compound	space group	case	experiment	theory	remark	result
Ba4Sc2Fe2O9	Fmmm	-	-	PBE+U	-	cell parameter a 8.325 Å; lattice parameter b 8.542 Å; c-axis lattice parameter 16.04 Å
In2GeSiO7	Cm	-0.75% biaxial strain in the (100) plane	-	DFT-PBE	without LO-TO splitting	highest-frequency Γ mode without LO–TO splitting 1040 cm^-1
GaAl7N8	Cm	-	-	HSE06@PBE	-	theoretical minimum direct energy gap 5.193 eV
K2SiF6	No. 225	+1% biaxial strain in (111), no Poisson relaxation	-	DFT (LDA)	-	total (electronic + ionic) dielectric constant 5.0
NiFeO3	No. 148	(10-10) biaxial strain, ε = +2%	-	DFT-PBE	-	V/N 9.6 Å^3/atom
W3GeSi5	Cm	+2.4% biaxial strain in the (001) plane	-	PET-OMAD-S (machine-learned potential)	-	V/N 14.1 Å^3/atom
ordered Hf0.25Ti0.75O2	No. 12	-	-	r²SCAN+D3(BJ)	-	theoretical minimum direct energy gap 2.281 eV
Ti2W3Cu	C2	-	-	DFT-PBE	-	electronic DOS in a window of about ±0.2 eV centered on the Fermi energy 1.045 states/eV per atom
In2O3	R-3c	at 15 GPa	In2O3 (R-3c) at ambient pressure: volume 12.61 Å³/atom (diffraction)	DFT (LDA)	-	V/N 11.7 Å^3/atom
2H-SiC	-	-	SiC (α, hexagonal, P63mc): hole mass 1 m_e	DFT-PBEsol	-	hole conductivity effective mass (directional harmonic mean) 0.724 m_e
willemite-II Si3N4	No. 220	(001) biaxial strain, ε = -1%	-	GFN1-xTB (tight binding)	-	strain energy 1.953 meV per atom; average in-plane stress (tensile positive) -3.002 GPa
InGa2ScN4	P3m1	+1% uniaxial strain along [0001], other dimensions held	-	DFT-PBEsol	-	⟨d_NN⟩ 2.006 Å; min. Ga–1NN distance 1.945 Å; d_max from Ga to its first coordination shell 2.023 Å
cubic TiO2	No. 225	-	TiO2 (phase not stated): formation enthalpy -944.7 kJ/mol, or -3.264 eV/atom (298 K)	DFT-PBEsol	-	heat of formation -2.90 eV/atom
ThCr2Si2-type Pd2LaAs2	-	-	-	DFT-PBE	-	heat of formation -0.91 eV/atom
AlGaInP3	No. 156	-	-	DFT (LDA)	-	electron effective mass m* 0.11 m_e
AcI3	P63/m	-	-	DFT-PBEsol	-	lowest optical-branch frequency at the BZ center (negative for an imaginary mode) 51.56 cm^-1; average high-frequency dielectric constant 5.159; direction-averaged n(0) 2.271; Δn (n_e − n_o) 0.092